Calculated properties

Task: estimate the revPBE result for trigonal VSn2S3Se3 in P3m1.
Answer: magnetization M 0.11 μB per atom

Q: What does DFT-PBE give for orthorhombic ZrCrSi2 in Immm?
A: The magnetization M is 0.00 μB per atom.

Q: What does LDA (VWN) give for trigonal CrMoN2 in P-3m1 (keeping the WMoN2 lattice)?
A: The magnetization M is 0.00 μB per atom.

Q: What does DFT-PBEsol give for L10 NiFe in P4/mmm (+0.75% biaxial strain in the (001) plane)?
A: The magnetization M is 1.62 μB per atom.
Measurements on unstrained Fe0.5Ni0.5 (alloy, Fm-3m) find a saturation moment per atom of 1.65 μB (magnetisation).